{"compound": "ordered Mg0.4Hg0.6Se0.2Te0.8", "space_group": "Imm2", "method": "r2SCAN", "average volume per atom [Å3/atom]": 33.6}
{"compound": "hcp copper", "system": "biaxial ε∥ = +0.8%, (0001) plane", "method": "GFN1-xTB (tight binding)", "average volume per atom [Å3/atom]": 14.1, "experimental value": "unstrained Cu (Fm-3m): volume = 11.81 Å³/atom (diffraction)"}
{"compound": "ordered Ba0.5Ca0.5Ga2O4", "space_group": "Imm2", "system": "biaxial ε∥ = -1%, (001) plane", "method": "PET-OMAD-S (machine-learned potential)", "average volume per atom [Å3/atom]": 13.7, "experimental value": "unstrained Ba0.5Ca0.5Ga2O4 (Imm2): volume = 14.01 Å³/atom (293 K, diffraction)"}
{"compound": "Al5GaN6", "space_group": "P31m", "method": "LDA", "average volume per atom [Å3/atom]": 10.3}
{"compound": "HgSO4", "space_group": "F-43m", "method": "SevenNet-0 (machine-learned potential)", "average volume per atom [Å3/atom]": 26.9, "experimental value": "HgSO4 (Pmn21): volume = 12.59 Å³/atom (diffraction)"}
{"compound": "Ga2PCl", "space_group": "P3m1", "method": "LDA", "average volume per atom [Å3/atom]": 24.8}
{"compound": "ordered PbZr0.5Ti0.5O3", "space_group": "Pmm2", "system": "biaxial ε∥ = +1.5%, (010) plane", "method": "r2SCAN", "average volume per atom [Å3/atom]": 14.1}
{"compound": "ordered Ge0.75Sn0.25", "space_group": "P-3m1", "system": "biaxial ε∥ = -1.6%, (0001) plane", "method": "SevenNet-l3i5 (machine-learned potential)", "average volume per atom [Å3/atom]": 26.2}
{"compound": "zinc-blende aluminum antimonide", "method": "PET-MAD-S 1.6 (machine-learned potential)", "average volume per atom [Å3/atom]": 29.6, "experimental value": "volume = 28.86 Å³/atom (diffraction)"}
{"compound": "Na2CoGeO4", "space_group": "Pmn21", "system": "spins ferromagnetic", "method": "WC", "average volume per atom [Å3/atom]": 13.4, "experimental value": "Na2CoGeO4 (Pc): volume = 13.38 Å³/atom (diffraction)"}
{"compound": "PtNiSi2", "space_group": "Pmn21", "system": "+2.25% [010] uniaxial strain", "method": "PET-OMAD-S (machine-learned potential)", "average volume per atom [Å3/atom]": 13.5}
{"compound": "diamond-cubic tin", "method": "r2SCAN", "average volume per atom [Å3/atom]": 35.3, "experimental value": "volume = 34.19 Å³/atom (diffraction)"}
{"compound": "TiAl2", "space_group": "I4/mmm", "method": "PBE", "average volume per atom [Å3/atom]": 16.3, "experimental value": "TiAl2 (Cmmm): volume = 16.09 Å³/atom (diffraction)"}
{"compound": "Co4AgCu3", "space_group": "I4/mmm", "system": "+1.6% [001] uniaxial strain", "method": "PBE", "average volume per atom [Å3/atom]": 12.3}
{"compound": "C14 ScRu2", "method": "PBEsol", "average volume per atom [Å3/atom]": 15.8}
{"compound": "GST", "space_group": "Cm", "method": "LDA", "average volume per atom [Å3/atom]": 29.9}
{"compound": "Co15In4Ge", "space_group": "P4/mmm", "method": "PBE", "average volume per atom [Å3/atom]": 12.8}
{"compound": "AuInSn2", "space_group": "P-3m1", "method": "PBEsol", "average volume per atom [Å3/atom]": 25.6}
{"compound": "MnIr3", "space_group": "Cmcm", "method": "PET-OMat-S (machine-learned potential)", "average volume per atom [Å3/atom]": 13.8}
{"compound": "TiVWGe6", "space_group": "P2", "system": "+1.2% uniaxial strain along [010]", "method": "MACE-MPA-0 (machine-learned potential)", "average volume per atom [Å3/atom]": 15.4}
{"compound": "zinc silicon nitride", "space_group": "R3m", "method": "optB88-vdW", "average volume per atom [Å3/atom]": 10.8}
{"compound": "CuSeO4", "space_group": "Cmcm", "method": "RPBE", "average volume per atom [Å3/atom]": 13.2}
{"compound": "spinel ZnCr2S4", "space_group": "Fd-3m", "method": "MACE-MPA-0 (machine-learned potential)", "average volume per atom [Å3/atom]": 18.2, "experimental value": "volume = 17.72 Å³/atom (diffraction)"}
{"compound": "ordered In0.5Al0.5N", "space_group": "P3m1", "system": "+0.75% [0001] uniaxial strain", "method": "PBEsol", "average volume per atom [Å3/atom]": 12.9}
{"compound": "MgMn3S4", "space_group": "P-3m1", "system": "at 1.5 GPa", "method": "PBE", "average volume per atom [Å3/atom]": 16.6}
{"compound": "HfZrO4", "space_group": "Pc", "system": "+0.75% biaxial strain in the (100) plane", "method": "PET-OMAD-S (machine-learned potential)", "average volume per atom [Å3/atom]": 11.6}
{"compound": "MnPtPdNi", "space_group": "Pmmm", "method": "vdW-DF-cx", "average volume per atom [Å3/atom]": 13.4}
{"compound": "HfSnS4", "space_group": "Pc", "method": "PBEsol", "average volume per atom [Å3/atom]": 19.8}
{"compound": "YO", "space_group": "F-43m", "method": "PBE", "average volume per atom [Å3/atom]": 18.5}
{"compound": "Mg2SSe", "space_group": "P3m1", "method": "PBEsol", "average volume per atom [Å3/atom]": 24.3}
{"compound": "wurtzite BeO", "space_group": "P63mc", "system": "-1.5% uniaxial strain along [0001]", "method": "Tersoff (force field)", "average volume per atom [Å3/atom]": 7.3, "experimental value": "unstrained BeO (P63mc): volume = 6.90 Å³/atom (diffraction)"}
{"compound": "LaGd3O6", "space_group": "P3m1", "method": "PBE", "average volume per atom [Å3/atom]": 15.0}